Simulation summary

## barium indium oxide (space group P4/mmm)
PBEsol results
elastic modulus C33: 130.0 GPa
elastic modulus C44: 36.68 GPa
Poisson's ratio (Voigt–Reuss–Hill average): 0.383

## ScAuAg (space group I4mm)
HSE06 results
V/N: 18.5 Å³ per atom

## O8SnTi3 (space group P-43m)
HSE12s+SOC results
computed band gap: 4.32 eV

## WMoCuPt (space group Pmmm)
r²SCAN results
mean density of states in a window of roughly ±0.2 eV centred on EF: 0.733 states/eV per atom
avg. Fermi velocity vF: 4.329 10⁵ m/s

## Mo3Mn (space group Cmmm)
AM05 results
mean density of states in a window of roughly ±0.2 eV centred on EF: 0.777 states/eV per atom
avg. Fermi velocity vF: 4.654 10⁵ m/s
spin polarization near EF: 24.15 %
maximum atom-resolved spin moment: 1.731 μB

## TaW2Nb (space group C2/m), on the lattice of TaW2Mo
r²SCAN results
electrical resistivity at 300 K: 6.1 μΩ cm

## AsMg2P3Sn2 (space group C2)
HISS results
average electron effective mass: 0.17 mₑ

## NiSc (space group Pm-3m)
RPA@PBEsol results
remark: doubtful: it includes the strain energy of another functional's geometry
formation energy per atom: -0.49 eV atom⁻¹
experimental value: formation enthalpy = -89.3 kJ/mol (give or take 0.024, by direct synthesis calorimetry)

## Pb3SSe3Zn (space group Amm2)
MS1 results
V/N: 28.2 Å³ per atom

## OTiZr3 (space group Pm-3m)
r²SCAN results
theoretical density: 6.248 g/cc
mean NN distance: 2.424 Å
cell length a: 4.477 Å
mean distance d_avg of the 6 nearest atoms from the O site: 2.238 Å

## Cd2InO8Sc3 (space group R-3m), -3.6% (0001) biaxial strain, out-of-plane dimension fixed
PBEsol results
static relative permittivity: 12.8

## Mg2PbS3 (space group P-3m1)
LDA results
computed direct gap Eg,dir: 1.800 eV